DFT results

[DLPNO-CCSD(T)/CBS//B3LYP-D4 plus ωB97M-V/SMD solvation] Si–Si bond oxidation in SiH(SiH3)F-SiH3 (Si cluster model) by aqueous HO2⁻, 3 additional explicit water molecules, 1 M etchant, stepwise oxidation (remark: this method missed its lab check; rough, as its top isn't a saddle): Gibbs energy barrier at 25 °C (largest rise from the reactants or any minimum reached first, even off the path) = 33.8 kJ/mol, log10 of the Eyring rate per bond in s⁻¹ (25 °C, 1 mol/L of etchant) = 6.9
[r²SCAN-D4//ωB97X-D3(BJ)] loss of O⁻ from PdO2 on gas-phase electron attachment to leave neutral PdO (remark: not checked against measurements; a ground state's spin is unsure): thermochemical threshold energy at 0 K = 1.78 eV
[harmonic transition-state theory on optB88-vdW//rev-vdW-DF2] acac* + N2H4* → Hacac* + NH2NH* on Ni(111), Hacac: acetylacetone (enol), acac: acetylacetonate (remark: the same calculation in rev-vdW-DF2 missed its lab check on barriers): log10 of the forward rate constant in s⁻¹ (200 °C, per site at unit coverages) = 8.9, log10 of the forward rate constant in s⁻¹ (300 °C, per site at unit coverages) = 9.5, log10 of the forward rate constant in s⁻¹ (400 °C, per site at unit coverages) = 9.9, log10 of the backward rate constant in s⁻¹ (300 °C, per site at unit coverages) = 9.2
[ωB97M-V//ωB97X-D3(BJ)] gaseous PdCl2, name: palladium dichloride: change in the cation's energy on relaxing from the neutral's geometry = -0.01 eV, change in the anion's energy on relaxing from the neutral's geometry = -0.21 eV
[r²SCAN] extra Ga atom in organosilicate glass (SiCOH) whose bridges are one-quarter CH2, charge state q = 0, lowest-energy site per supercell, averaged over supercells (remark: not checked against measurements; the glass is a bond-switching model): solution energy (against bulk Ga) = 2.48 eV, solution energy (against a free Ga atom) = -0.36 eV
[PBEsol (partly with r²SCAN force constants) + T-matrix and Boltzmann transport] 4H-silicon carbide, substitutional Cr on the C site (Cr_C), 4H host, Cr shifted off the k-type C site on relaxation, akin to an interstitial next to a vacancy, q = +1 with 3 unpaired e⁻, scattering by free electrons and holes ignored, orientation-averaged (remark: the same calculation in r2SCAN missed its lab check on dopants that give free carriers; the defect's scattering is probably a little low; leaves out scattering by the defect's spin or reorientation; rough, as it's largely extrapolated to long waves; from a small supercell, whose images affect the defect strongly): lattice thermal conductivity at 300 K (1e21 defects/cm³) = 49.1 W/(m K)
[PBE0-D3(BJ)/SMD//B3LYP-D4] OH⁻ attack on a Sn(OH)3-OSn(OH)3 cluster representing SnO2 with Sn–O bond rupture in aqueous medium, hydrolytic pathway, 1 M etchant, 6 added explicit waters (remark: this method missed its lab check; includes the metal's uptake of water; the metal may hold too few waters; forms with a further bridge, which can be much lower, were left out): Gibbs energy of the reactant complex relative to the separated reactants (25 °C) = -137.9 kJ/mol, Gibbs energy of the product complex relative to the separated reactants (25 °C) = -110.8 kJ/mol
[ωB97M-V//r²SCAN+rVV10 with a CCSD(T) cluster correction] amorphous SiO2 surface bearing 4.1 OH groups per nm², reaction O-H* + AlMe2(OiPr) → O-AlMe(OiPr)* + CH4 (first ligand exchange), cell cross-section 1.45 nm² parallel to the surface (remark: not checked against measurements; includes a rearrangement after desorption; one patch of a glass that a learned potential made; the reference surface relaxed to a lower form): desorption energy of the gaseous product = -0.76 eV
[r²SCAN] am-InGaZnO4, In atom (bonded to 5 O; 2.63 Å from the defect) at an O vacancy holding two H (charge +2; as one H on metal and a hydroxyl; the missing O was bonded to 3 In and 1 Zn; nearest metals In at 1.8 Å, Zn at 2.0 Å, In at 2.4 Å, In at 2.6 Å and Ga at 3.5 Å) (remark: such values missed their lab check, which had only other elements; a learned potential made the glass; includes a lasting rearrangement of the glass): quadrupole coupling C_Q of ¹¹⁵In = 249 MHz, field-gradient asymmetry η = 0.51
[RPBE] CuS2 (Pnnm) (remark: not checked against measurements): electron-phonon coupling constant λ = 0.493, transport electron-phonon coupling constant λ_tr (along a) = 0.587, transport electron-phonon coupling constant λ_tr (along b) = 0.535, transport electron-phonon coupling constant λ_tr (along c) = 0.577, logarithmic average phonon energy ω_log = 14.0 meV; vs experimental value: CuS2 (Pa-3): electron–phonon coupling constant 0.47 (by McMillan's formula, from Tc and the Debye temperature)
[LAK on r²SCAN geometries] In-Ga-Zn oxide (amorphous, 3:1:1 metal atomic ratio), interstitial H (charge 0; as H on metal; nearest metals In at 1.9 Å, Ga at 2.0 Å, Zn at 2.4 Å, In at 3.5 Å and Zn at 3.6 Å) (remark: not checked against measurements; a learned potential made the glass; the structure isn't a minimum in HSE06; this form is never the stable one in HSE06): standard deviation of the whole ESR pattern from In, Ga and H hyperfine splittings = 28.4 mT, standard deviation of the whole ESR pattern from In, Ga and H hyperfine splittings (without the nucleus that adds most) = 13.3 mT, participation ratio of the spin (as a share of a cell of about 170 atoms) = 0.026
[r²SCAN+rVV10//rev-vdW-DF2] formation of CHC* and CO* from CCHCO* on iridium (111) precovered with CH3C at an areal density of 4.8 × 10¹⁴ cm⁻², 1.03 nm² of surface per periodic cell (remark: not checked against measurements): reaction energy (each species adsorbed separately) = -0.17 eV
[r²SCAN] Ag at the Σ5 (210)[001] symmetric tilt grain boundary in fcc Rh, one solute atom per 0.81 nm² (remark: this method missed its lab check): segregation energy from a substitutional site in bulk Rh (negative if bound) (most stable site) = -0.81 eV
[PBE0-D3(BJ)] gaseous Pd(PMe3)4: Pd-P distance (centre to ligand) = 2.307 Å, intrinsic atomic orbital charge on the central Pd = 0.05 e, Bader charge on the central Pd = -0.35 e
[scalar-relativistic ωB97M-V] free pair of neutral rubidium and rhodium atoms, lowest-energy electronic solution found, vs. two non-interacting atoms (remark: not checked against measurements): interaction energy (2.2 Å apart) = -0.722 eV
[GGA-PBEsol] Gd-substituted wurtzite AlN (16.7% cation-site substitution), (0001) film biaxially strained by -1%, one Al40Gd8N48 SQS, P reversal in 48 f.u., lowest path found, path unconstrained (remark: not checked against measurements): switching barrier = 64.4 meV per formula unit